First-principles data

Formula	Symmetry	Case	Theory	Remark	Result	measured
PdSSe	Pca2_1, #29	(0 1 0) face, 5.7-Å-thick slab	GGA-PBEsol	-	work function 4.80 eV	-
Cu3In2AlO6	C2/m	(100) surface, 21.4 Å film	DFT-LDA	doubtful: it includes the strain energy of another functional's geometry	surface energy 1.93 J/m²	-
ordered Hf0.5Ti0.5O2	P2/c, #13	(0 0 1) face, 10.1-Å-thick slab	MACE-MPA-0 (machine-learned potential)	-	surface energy 1.06 J/m²	-
Mg2SnSiN4	I-4	(100) surface, 7.1 Å film	GGA-PBE	-	mean distance to the nearest neighbour 1.862 Å; distance between the film's outermost nuclei 6.420 Å; shortest distance between two atoms 1.716 Å	-
O2Si	C2, #5	neutral O monovacancy (site 3 of 5), in the silicon-rich limit, using a cell of 24 atoms	PET-OMat-S (machine-learned potential)	-	formation energy 1.35 eV	-
rhombohedral Sb2Se3	R-3m, #166	nanosheet, 1 layer thick	rev-vdW-DF2	-	ionization energy 5.60 eV	Sb2Se3 (orthorhombic, Pbnm setting, Pnma): ionisation energy = 5.13 eV ((100) face, XPS valence band edge and secondary electron cut-off)
Ag	Fm-3m	(311) surface, 12.5 Å film	SCC-DFTB (tight binding)	-	surface energy 1.21 J/m²	Ag (Fm-3m): mean surface energy = 1.14 J/m²
Nb3S3Se5Sn	-	nanosheet	GGA-PBEsol	-	density of states within about 0.4 eV of the Fermi level 0.491 states/eV per atom	-